Q: What does PBE0 give for ScZnAlC₂ (P4̄m2, No. 115) (at a pressure of 4.5 GPa)?
A: The calculated energy gap is 2.14 eV.

Q: What does revPBE give for BeSc₂P₂S (P6̄m2, No. 187) (at a pressure of 3 GPa)?
A: The calculated energy gap is 0.28 eV.

Q: What does HSEsol give for InB₂N₃ (C2/m, No. 12)?
A: The calculated energy gap is 1.15 eV.

Task: estimate the LDA result for rocksalt indium nitride (Fm3̄m, No. 225).
Answer: calculated energy gap 0.27 eV
Measurements on InN (P63mc) find a band gap of 0.72 eV.

Q: What does HSE06 give for Cs₄Au₆S₅ (P31m, No. 157) ((0001) biaxial strain, ε = +4.5%)?
A: The calculated energy gap is 3.15 eV.

Q: What does PBEsol give for alpha-cesium chloride (Pm3̄m, No. 221)?
A: The calculated energy gap is 5.23 eV.
When it is measured, the band gap is 8.3 eV.

Task: estimate the r2SCAN+rVV10 result for NaVO₂ (C2/m, No. 12) ((100) biaxial strain, ε = +0.8%).
Answer: calculated energy gap 0.00 eV

Task: estimate the HSE06@PBE result for Al₃P₂As (P3m1, No. 156) (-3.6% [0001] uniaxial strain, lateral dimensions fixed).
Answer: calculated energy gap 1.94 eV